Calculated properties

Al2GaInN4 [#156], (11-20) face, 8.1 Å thick film by PBEsol -> surface energy 1.71 J/m²
Ca2Si2AsP2Br3 [Cm] by PET-OMat-S (machine-learned potential) -> formation energy -0.71 eV per atom
monoclinic HfO2 [P21/c], (010) surface, 10.3 Å film by vdW-DF-cx (remark: doubtful: it includes the strain energy of another functional's geometry) -> surface energy 2.92 J/m²
GaAlN2 [Cm] by HSE06@PBE -> computed band gap 4.02 eV
NiPtGeSi [#11] by r2SCAN+rVV10 -> density of states within about 0.2 eV of the Fermi level 0.341 states/eV per atom
InAlGa2O6 [#146] by r2SCAN -> volume 10.1 Å³ per atom
Bi2InSbTe3Se3, sheet by PBE -> lattice constant a 4.219 Å, lattice constant b 7.425 Å, height between the outermost atoms 7.374 Å
InGaAsSb [R3m], Ge substituting for Ga, 1 in 7 by r2SCAN+rVV10 -> density of states within about 0.4 eV of the Fermi level 0.130 states/eV per atom
Sr2ZrSnO6 [I4/m], Pb substituting for Sr, 1 in 6 by PET-OMat-S+D3(BJ) (machine-learned potential) -> substitution energy 4.22 eV
ordered GeTe0.5S0.5, 2D form by PBE0@PBE -> ionization potential 5.06 eV
Mo2S3Se [P3m1], neutral S-on-Mo antisite (next to 6 S), 24-atom cell by LAK (remark: doubtful: the moment doesn't fit the electron count, so bands are partly filled on this k-mesh) -> net spin moment of the cell 1.125 μB, largest spin moment on one atom 0.253 μB
CrCS [#31], (100) face, 5.8 Å thick film by r2SCAN (remark: doubtful: the cells may differ in a second way, such as a distortion that only some of them made, so their differences needn't come from the stated change) -> work function 5.14 eV
YNbO4 (yttrium orthoniobate) [#4], (100) face, 10.4 Å thick film by PBEsol -> computed band gap 2.87 eV [measured: bulk YNbO4 (monoclinic fergusonite, C2/c): band gap = 4.55 eV (powder, UV-vis diffuse reflectance)]
A15 GaMo3, point defect v_Ga (q = 0), 32-site supercell by PBE -> density of states within about 0.4 eV of the Fermi level 0.497 states/eV per atom
moganite (SiO2) [C2/c], (001) surface, 3.4 Å film by SevenNet-0+D3(BJ) (machine-learned potential) -> surface energy 0.94 J/m² [measured: SiO2 (phase not stated): mean surface energy = 0.287 J/m² (surface free energy in vacuo)]
NbFeCoSi [F-43m], (110) surface, 6.2 Å film by LDA -> density of states within about 0.2 eV of the Fermi level 0.862 states/eV per atom, largest spin moment on one atom 0.016 μB
CuAg, (001) slab, about 9 Å thick, with nickel in place of the outermost silver by optB86b-vdW (remark: doubtful: the average over energy may be far from the value at the Fermi level itself, and can even change the other way) -> density of states within about 0.2 eV of the Fermi level 0.877 states/eV per atom
Cs2Ge2I3Br3 [#8] by LDA -> density 4.860 g/cm³, mean distance to the nearest neighbour 2.912 Å, lattice constant a 7.957 Å, lattice constant b 7.925 Å, lattice constant c 11.18 Å, β of the conventional cell 90.83 °
α-germanium, (110) face, H-capped slab of thickness 8.0 Å by PBEsol -> distance between the film's outermost nuclei other than H 5.942 Å, shortest distance between two atoms other than H 2.441 Å
Sc3ThAs4 [#221], point defect v_Sc (q = 0), 32-site supercell by r2SCAN+rVV10 -> density of states within about 0.4 eV of the Fermi level 0.175 states/eV per atom
Au3Cu3Ni2 [#10] by PET-OMat-S (machine-learned potential) -> volume 13.9 Å³ per atom
rutile nickelous fluoride [#136], point defect v_F (q = 0), 24-site supercell by PBE -> mean outward shift of the defect site's first shell of neighbours 0.015 Å, largest shift of a host atom 0.095 Å
Ga2In3P2As3 [#160] by PBEsol -> formation energy -0.23 eV per atom
AlBN2 [#8] by HSE06@PBE -> computed smallest direct gap 4.083 eV
ordered Mg0.75Zn0.25O [#25], point defect Li_Zn, (010) biaxial strain ε = +0.75% ({0001} in hexagonal indices), substitution fraction 1/4 by PBEsol -> lattice constant a 3.518 Å, lattice constant b 4.169 Å, lattice constant c 6.070 Å, mean distance from the doped site to its 5 nearest neighbours 2.098 Å, change in volume per atom -0.935 %
CrTaO4 (chromium(III) tantalate) [#109], (110) face, 9.3 Å thick film by PBE -> net magnetic moment 0.50 μB per atom
AlN (aluminium nitride) [#160], with +2.25% equibiaxial strain applied parallel to (111) by PBEsol -> lattice constant a 3.165 Å, lattice constant c 7.521 Å
NbTaTiHfB8 [#47] by revTPSS (remark: doubtful: it includes the strain energy of another functional's geometry) -> formation energy -0.95 eV per atom
PtF4 (platinum(IV) fluoride) [#43], (100) face, 13.9 Å thick film by PBEsol -> surface energy 0.70 J/m²
VMgNaO4 [#63] by PBE -> mean electronic relative permittivity 3.368, long-wavelength refractive index (mean over directions) 1.835
GaPdLi2 [#216], (110) face, 10.6 Å thick film by PBEsol -> density of states within about 0.2 eV of the Fermi level 0.348 states/eV per atom
NiSb2 (nickel diantimonide), (100) slab, about 10 Å thick, with lead in place of the outermost antimony by PBE -> density of states within about 0.2 eV of the Fermi level 0.639 states/eV per atom